First-principles data

Formula & Symmetry & System & experiment & Functional & Remark & Result \\
\hline
CaBiSeS & R3m & - & - & mBEEF & - & density of states within about 0.2 eV of the Fermi level 0.601 states/eV per atom; mean Fermi velocity 3.793 10⁵ m/s \\
Ti$_6$C$_3$N & C2 & - & - & HSE06 & - & density of states within about 0.2 eV of the Fermi level 0.362 states/eV per atom \\
Sn2HgZnS4 & Cm & - & - & r2SCAN & - & mean electron effective mass 0.20 electron masses \\
Mg$_2$Hf$_2$Zr & I4/mmm & - & - & r2SCAN & - & density of states within about 0.2 eV of the Fermi level 0.668 states/eV per atom \\
Ba$_3$In$_2$As$_2$P$_2$ & Cm & -1.5% isotropic strain within the (001) plane & - & PBEsol & - & energy relative to the unstrained cell 3.505 meV/atom; mean in-plane stress, positive in tension -1.232 GPa \\
NbSe$_2$ & Pa$\bar{3}$ & - & - & HSE06+D3(BJ) & - & density of states within about 0.4 eV of the Fermi level 0.644 states/eV per atom; shear modulus (Hill average) 37.05 GPa; Young's modulus (Hill average) 100.8 GPa; energy relative to the octahedral (1T) structure 456.2 meV/atom; Poisson's ratio (Hill average) 0.361; longitudinal speed of sound in a polycrystal 5.016 km/s \\
HfRuI$_6$ & P$\bar{3}$1m & - & - & rev-vdW-DF2 & without LO-TO splitting & highest zone-center phonon frequency 199 cm⁻¹ \\
Mn8Ge & I4/mmm & -0.8% biaxial strain in the (001) plane & - & r2SCAN & - & lattice constant a 7.391 Å; lattice constant c 3.548 Å; density 8.775 g/cm³; mean distance to the nearest neighbour 2.351 Å; shortest distance from Mn to its first shell of neighbours 2.308 Å; longest distance from Mn to its first shell of neighbours 2.610 Å \\
MoMn$_3$Pd$_{12}$ & P4/mmm & - & - & r2SCAN & - & density 10.71 g/cm³; mean distance to the nearest neighbour 2.736 Å; lattice constant a 3.902 Å; lattice constant c 15.66 Å; mean distance from the Mo site to its 12 nearest neighbours 2.738 Å \\
Co$_2$PtIr$_2$Al$_3$ & Pmm2 & - & - & PBEsol & - & density 12.45 g/cm³; mean distance to the nearest neighbour 2.478 Å; lattice constant a 2.887 Å; lattice constant b 4.255 Å; lattice constant c 8.453 Å; mean distance from the Ir site to its 12 nearest neighbours 2.712 Å \\
Zn$_4$AlGaO$_7$ & P6$_3$/mmc & - & - & PBEsol & - & shear modulus (Hill average) 48.50 GPa; Young's modulus (Hill average) 132.8 GPa; elastic constant C11 233.9 GPa; elastic constant C12 159.6 GPa; elastic constant C13 110.0 GPa \\
LiTiPb$_2$O$_6$ & R3 & uniaxially strained by -3% along [1$\bar{1}$00] & - & BLYP & - & density of states within about 0.2 eV of the Fermi level 0.295 states/eV per atom \\
As4GeS8 & F-43m & at 3 GPa & - & PBEsol & - & median energy of the optical transitions 3.498 eV \\
CuSnCl$_3$ & Pm & - & - & RS-DDH & - & calculated band gap 4.04 eV \\
InGaPAs & Cm & uniaxially strained by +2% along [001] & - & PBEsol & - & volume 24.3 Å³ per atom \\
DyCoAl$_2$ & Cmcm & - & - & MACE-MPA-0 (machine-learned potential) & without LO-TO splitting & highest zone-center phonon frequency 313 cm⁻¹ \\
Zr$_3$O & P6$_3$22 & -1% isotropic strain within the (0001) plane & unstrained Zr3O (R-3c): volume 17.83 Å³/atom (diffraction) & SevenNet-l3i5 (machine-learned potential) & - & volume 18.0 Å³ per atom \\
HfZn$_3$Ga$_3$ & R$\bar{3}$m & - & - & r2SCAN+SOC & - & calculated band gap 0.00 eV \\
LaCu$_5$ & F$\bar{4}$3m & lattice fixed to that of LaAg$_5$ & - & r2SCAN+SOC & - & density of states within about 0.2 eV of the Fermi level 0.715 states/eV per atom \\
Hf$_2$MnPt$_9$ & P4/mmm & spin-unpolarized & - & PBEsol & - & calculated band gap 0.00 eV \\
Pb$_2$ScBiO$_6$ & Fm$\bar{3}$m & - & - & MACE-MPA-0 (machine-learned potential) & without LO-TO splitting & highest zone-center phonon frequency 744 cm⁻¹ \\
Ti$_3$Si$_5$Ge & C2 & uniaxial ε_[100] = -2.25%, ε$_⊥$ = 0 & - & PBEsol & - & density of states within about 0.2 eV of the Fermi level 0.414 states/eV per atom; energy relative to the unstrained cell 7.579 meV/atom; uniaxial stress, positive in tension -7.913 GPa \\
zincblende ZnPo & - & - & - & HSE06 & - & calculated smallest direct gap 0.414 eV; shear modulus (Hill average) 19.28 GPa; Young's modulus (Hill average) 49.92 GPa; elastic constant C11 57.43 GPa; elastic constant C12 32.11 GPa; elastic constant C44 25.55 GPa \\
Y$_3$Sb$_2$Se & Immm & - & - & HSE12s+SOC & - & density of states within about 0.2 eV of the Fermi level 0.246 states/eV per atom \\
PbZnSTe & I$\bar{4}$m2 & lattice fixed to that of PbCdSTe & - & r2SCAN & - & mean distance to the nearest neighbour 2.736 Å; mean distance from the Zn site to its 6 nearest neighbours 2.930 Å \\
TaMoSi$_3$C$_5$ & R3m & - & - & SevenNet-l3i5 (machine-learned potential) & without LO-TO splitting & highest zone-center phonon frequency 832 cm⁻¹ \\
KAgZnO$_2$ & C2/m & - & - & r2SCAN & - & density 5.225 g/cm³; mean distance to the nearest neighbour 2.120 Å; lattice constant a 11.85 Å; lattice constant b 3.257 Å; lattice constant c 8.848 Å; β of the conventional cell 114.6 ° \\
TaPtS$_4$ & P2/m & - & - & v2-sregTM & - & density of states within about 0.2 eV of the Fermi level 0.544 states/eV per atom \\
delafossite ScCuO$_2$ & R$\bar{3}$m & +4.5% (0001) biaxial strain, out-of-plane dimension fixed & unstrained ScCuO2 (3-layer polytype, R-3m): optical gap 3.88 eV (powder, UV-vis absorption spectra) & TPSS & - & calculated band gap 2.33 eV \\
Ga5Al3AsSb7 & Pmm2 & - & - & vdW-DF2 & doubtful: it includes the strain energy of another functional's geometry & formation energy -0.20 eV per atom \\
cubic NaNbO$_3$ & - & - & - & HISS & doubtful & mean electron effective mass 0.42 electron masses \\
La$_2$Pd$_2$In & P4/mbm & - & - & CHGNet 0.3.0 (machine-learned potential) & - & volume 25.3 Å³ per atom \\